Computed values

According to DFT-r2SCAN, MnFeGa (No. 107) has a formation energy of -0.07 eV/atom. According to DFT-r2SCAN, LaPt3Zn2 (P6/mmm) has a formation energy of -0.93 eV/atom. According to r2SCAN+U, Ag₂NiTeO₆ (No. 2) has a formation energy of -0.72 eV/atom. According to DFT-r2SCAN, Ag₅Zn₃ (No. 123) has a formation energy of -0.03 eV/atom. At the DFT-r2SCAN level, YGa₂ (No. 74) shows a formation energy of -0.71 eV/atom. In experiments on YGa2 (P6/mmm), the formation enthalpy is -204 kJ/mol (give or take 0.024, by direct synthesis calorimetry). At the DFT-r2SCAN level, Ta₃BC₂ (No. 139) shows a formation energy of -0.70 eV/atom. According to DFT-r2SCAN, AuZnAl (No. 216) has a formation energy of -0.31 eV/atom. According to DFT-r2SCAN, Ba₂MgPt₂ (No. 72) has a formation energy of -0.73 eV/atom. According to DFT-r2SCAN, La6CoRh2Pt (R3) has a formation energy of -0.56 eV/atom. According to DFT-r2SCAN, K₂BaPuF₈ (No. 119) has a formation energy of -3.74 eV/atom. At the DFT-r2SCAN level, Ba₃Rh₂ (No. 148) shows a formation energy of -0.16 eV/atom. According to r2SCAN+rVV10, Na3PaI6Br2 (C2/m) has a formation energy of -1.30 eV/atom.